HSE06+D3 run on chalcopyrite Ga2AsP (I-42d, #122) finished: theoretical direct band gap = 2.07 eV, theoretical SOC-corrected band gap = 1.98 eV, mass per unit volume = 4.89 g/cm³, E_compound − E_competing phases = 5 meV/atom; vs measured: Ga2AsP (alloy, F-43m): band gap 2.0 eV (300 K); GaP0.5As0.5 (alloy, F-43m): smallest direct gap 2.04 eV (polycrystal, 1e+17 carriers per cm³, 300 K, electroreflectance)
r2SCAN+rVV10 run on SrV4O10 (P-1) finished: volume per atom = 12.6 Å³/atom
r2SCAN run on AlPdCa (Pbcm, #57) finished: bulk modulus B = 68 GPa
r2SCAN+rVV10 run on ScTeSe4 (C2/m, #12), (31-1) face finished: WF = 5.56 eV
r2SCAN run on OsTa11Si24 (C2, #5) finished: magnetic moment = 0.00 μ_B/atom
r2SCAN run on GeF3 (Fm-3m, #225) finished: volume per atom = 16.3 Å³/atom
r2SCAN+rVV10 run on TaBi24As7S48 (P1, #1) finished: volume per atom = 25.3 Å³/atom
HSE06+D3 run on In2CdSiAs4 (I-42m, #121) finished: theoretical direct band gap = 1.18 eV, theoretical SOC-corrected band gap = 1.09 eV, mass per unit volume = 5.54 g/cm³, E_compound − E_competing phases = 5 meV/atom
r2SCAN+rVV10 run on SrSi2O5 (P-1, #2) finished: elastic shear modulus = 79 GPa, E = 199 GPa
r2SCAN run on In2SeS2 (I41/amd, #141) finished: magnetic moment = 0.00 μ_B/atom
r2SCAN+rVV10 run on Y4GeTe3 (Cmmm, #65) finished: surface energy for the energetically favored orientation and termination = 0.50 J/m², work function ϕ of the energetically favoured termination of the easiest-to-form crystal face = 2.94 eV
r2SCAN+rVV10 run on Bi4Ni2Mg (Cmcm, #63) finished: formation energy per atom = -0.12 eV per atom